DFT results

Crystal; Space group; Case; lab value; Theory; Remark; Calculated smallest direct gap [eV]
RbLiIBr; R3m; -; -; B3LYP; -; 5.021
Sn2GeSiO8; Pmmm; +0.8% [100] uniaxial strain; -; HSE06@PBE; -; 2.651
MoSTe; R3m; -2.4% isotropic strain within the (0001) plane; -; GW (G₀W₀@PBE); -; 1.625
fluorite cadmium(II) fluoride; Fm-3m; pressure: 4 GPa; CdF2 (Fm-3m) at ambient pressure: smallest direct gap 8.4 eV; GW (G₀W₀@PBE); -; 6.263
GeSiO4; P21; +1% uniaxial strain along [100]; -; PBEsol; -; 4.435
Ga6Al2P7As; P3m1; +0.75% isotropic strain within the (0001) plane; -; HSE06@PBE; -; 1.987
Sc3GaAl2N6; P3m1; -; -; optB88-vdW; -; 2.562
CdZnSSe; Pmc21; +2.4% uniaxial strain along [010], other dimensions held; Cd0.5Zn0.5S0.5Se0.5 (wurtzite, P63mc): band gap 2.43 eV (film, 300 K, optical transmission); PBE0@PBE; -; 2.638
Hf2ZrTiO8; C222; +2.4% isotropic strain within the (001) plane; -; HSE06+D3(BJ)-ATM; -; 4.654
HfZrSnSiO8; Pmmm; [010]–[100] shear strain: +2.25%; -; HSE06@PBE; -; 3.649
Ga4TeSe3; P3m1; -; -; PBE+D3; -; 0.453
Na3LiI4; P-43m; -; -; r2SCAN; -; 4.505
Ba2YCu5S6; C2/m; -; -; PBEsol; -; 1.082
ScCu2InO4; C2/m; +3% isotropic strain within the (010) plane; -; PBE0; -; 3.273
Pb2ZrHfO6; Pmm2; -; -; PBEsol; -; 2.448
Ge3SiO8; C2; -; -; HSE06@PBE; -; 5.494
yttrium(III) chloride; P6_3/m; -; -; HSE06@PBE; -; 5.448
Al2AsSb; F-43m; -1.5% isotropic strain within the (001) plane; -; HSE06@PBE; -; 1.131
wurtzite SiGe; P6_3mc; +2.4% [11-20] uniaxial strain, lateral dimensions fixed; -; PBEsol; doubtful: the gap is so narrow that the bands may be crossed or inverted; 0.098
bismuth diselenide; C2/m; -; -; vdW-DF-cx; -; 0.659
calcium titanium oxide; Imma; same cell size and shape as SrTiO3; unstrained CaTiO3 (orthorhombic perovskite, Pnma): smallest direct gap 3.5 eV (Gamma-Gamma, approximate); LDA; -; 2.065
CuAu-I ordered InGaAs2; P-4m2; at 3 GPa; Ga0.5In0.5As (alloy, F-43m) at ambient pressure: band gap 0.81 eV; HSE06; -; 1.014
InY2AlN4; P3m1; -0.5% isotropic strain within the (0001) plane; -; SCAN; -; 1.488
rock-salt CsBr; Fm-3m; at 2 GPa; CsBr (Pm-3m) at ambient pressure: band gap 7.3 eV; PBEsol; -; 4.629
Ruddlesden–Popper Sr3Ti2O7; I4/mmm; -; -; PBE; -; 2.171
KBiHf2O6; Pmm2; pressure: 10 GPa; -; PBE; -; 3.864
Sc2GaAlO6; Cm; -1% [010] uniaxial strain; -; r2SCAN; -; 3.432
Mo4S3Se5; P3m1; -1.6% isotropic strain within the (0001) plane; -; PBE0@PBE; -; 2.608
AlBAs2; P3m1; -; -; HSE03; -; 0.733
Ge2SSe; Pmn2_1; -; Ge2SSe (alloy, Pnma): smallest direct gap 1.38 eV (polarised absorption and photoreflectance); PBE0@PBE; -; 2.386
CdZnTe2; I-42d; -; -; HSE06@PBE; -; 1.647
Si3Ge5; P3m1; -; -; PBE0; -; 1.745